DFT results

According to r2SCAN, Al₂CaO₄ in No. 11 has an average distance between Ca and its 7 nearest neighbours of 2.426 Å.
At the MACE-MPA-0 (machine-learned potential) level, CdO₇Zn₆ in No. 160 shows a formation energy per atom of -1.49 eV/atom.
According to PBEsol, Ga2In2AlN5 in R-3m has a formation energy per atom of -0.17 eV/atom.
According to HSE06, WMo5 in C2/m has a calculated bandgap energy of 0.00 eV.
According to PBEsol, Ga₂N₂V₅Zr in No. 38 has a calculated bandgap energy of 0.00 eV.
At the MACE-MPA-0 (machine-learned potential) level, Sc2Zr2Cu in I4/mmm shows a formation energy per atom of -0.10 eV/atom.
According to r2SCAN, BrCdI₅KSb in No. 1 (remark: doubtful) has a harmonic average of the effective mass of holes over crystal directions of 2.153 mₑ.
At the SevenNet-l3i5 (machine-learned potential) level, Sc2PbSnO6 in R3 (+3% biaxial strain in the (0001) plane, other dimensions held) shows a frequency of the lowest Γ-point optical mode (negative values denote imaginary frequencies) of 63.11 cm-1.
According to r2SCAN, CuLaO₃ in No. 167 (+2.4% uniaxial strain along [0001]) has a strain averaged over the two transverse directions of -0.752 %.
At the r2SCAN level, BiCa₂Cs₂Sb in No. 99 shows a frequency of the lowest Γ-point optical mode (negative values denote imaginary frequencies) of 41.03 cm-1, an ε_∞ (isotropic average) of 5.812 and a directionally averaged long-wavelength refractive index of 2.411.
At the HSE06 level, Ga₂Ni₄ScZr in No. 187 shows a N(E) within ~0.2 eV of E_F of 0.550 states/eV per atom.
At the SCAN+rVV10 level, CGaTi₃ in No. 221 shows a N(E) within ~0.4 eV of E_F of 0.627 states/eV per atom.
At the HSE06 level, CsRbS₂ in No. 26 shows a calculated bandgap energy of 2.87 eV.
At the r2SCAN level, Zr2S in P63/mmc shows a N(E) within ~0.2 eV of E_F of 0.385 states/eV per atom.
According to r2SCAN, zincblende SZn has an ε_∞ (isotropic average) of 5.431, a directionally averaged long-wavelength refractive index of 2.330 and a double refraction (n_e − n_o) of 0.000. As measured, it has an electronic permittivity of 5.14 (zincblende) and a refractive index of 2.36 (cubic, polycrystal, at 600 nm, CVD, hot isostatically pressed, multispectral grade). As measured, SZn (wurtzite, P63mc) has a size of the birefringence of 0.004 (single crystal, at 1400 nm).
At the HSE06 level, MnO₂Pd in No. 166 (remark: doubtful: the run may have ended in a false, metastable or unconverged electronic or spin state) shows a formation energy per atom of -1.21 eV/atom.
At the LDA level, PbSi₂Sn in No. 160 shows a formation energy per atom of 0.31 eV/atom.
At the r2SCAN level, Cd₃Se₂Sn₂Te₃ in No. 160 shows a calculated bandgap energy of 0.00 eV.
At the PET-OMat-S (machine-learned potential) level, Ag4Cu2Ga in I4/mmm shows a stiffness matrix element C44 of 50.66 GPa, a Poisson's ratio ν_H in the Hill approximation of 0.391, a polycrystalline P-wave velocity of 3.630 km s⁻¹, a v_t (polycrystal) of 1.536 km s⁻¹ and an elastic-constant Debye temperature T_D of 200.9 K.
According to r2SCAN, Br₆InRb₂Sc in No. 148 has a static dielectric constant of 12.9.
At the HSE06 level, Mo₄Re₂TaTi in No. 166 shows a calculated bandgap energy of 0.00 eV.
According to r²SCAN0, AlB₂GaO₇Sr in No. 146 (+1.5% biaxial strain in the (0001) plane) has a calculated minimum direct band gap of 7.196 eV, an energy relative to the unstrained structure of 3.788 meV atom⁻¹ and an average in-plane stress (σ_xx + σ_yy)/2 (tensile > 0) of 2.876 GPa.
According to r2SCAN, LaCu3B in Pm-3m has a calculated bandgap energy of 0.00 eV.
According to vdW-DF3-opt2, cubic GaSb (at 1.5 GPa) (remark: without LO-TO splitting) has a maximum zone-center phonon frequency (no LO-TO splitting) of 222 cm-1. In experiments on GaSb (zinc blende, F-43m) at ambient pressure, the highest zone-centre phonon is 225.6 cm⁻¹ (Raman scattering).
At the LDA level, AlMn in No. 221 shows a N(E) within ~0.2 eV of E_F of 1.094 states/eV per atom, a mean carrier speed at the Fermi energy of 2.678 10⁵ m/s, a near-E_F spin polarization of -82.54 % and a highest spin magnetic moment among all atomic sites of 1.763 μB. In experiments on AlMn (τ, P4/mmm), the ordered moment is 1.94 μB (for Mn).
According to r²SCAN+SOC, AlBaCd in No. 139 has a mean atomic volume of 31.4 Å³ per atom.
At the MACE-MPA-0 (machine-learned potential) level, Mg6NiPtPd4 in I4/mmm (remark: doubtful: it relaxed to a cell whose proportions differ from the given one's by over 8%) shows a B_0 of 93 GPa.
According to CHGNet 0.3.0 (machine-learned potential), AlGe2Sb in I-42d (+1.6% biaxial strain in the (001) plane) (remark: doubtful: it relaxed to a cell whose proportions differ from the given one's by over 8%) has a mean atomic volume of 26.6 Å³ per atom.
According to PBEsol, Cd₂HgTe₄Zn in No. 8 (remark: without LO-TO splitting) has a maximum zone-center phonon frequency (no LO-TO splitting) of 174 cm-1.
At the r²SCAN+rVV10 level, Ca₂NiPdZn in No. 44 (+3% biaxial strain in the (001) plane, other dimensions held) shows a N(E) within ~0.2 eV of E_F of 0.469 states/eV per atom, an energy relative to the unstrained structure of 15.47 meV atom⁻¹ and an average in-plane stress (σ_xx + σ_yy)/2 (tensile > 0) of 3.935 GPa.
At the optB88-vdW level, Ir6Zn3ZrAl2 in Immm (+0.75% biaxial strain in the (100) plane) shows a calculated bandgap energy of 0.00 eV.
According to PBEsol+SOC, Heusler ZrPd2Al in Fm-3m has a N(E) within ~0.2 eV of E_F of 0.690 states/eV per atom and a mean carrier speed at the Fermi energy of 3.917 10⁵ m/s.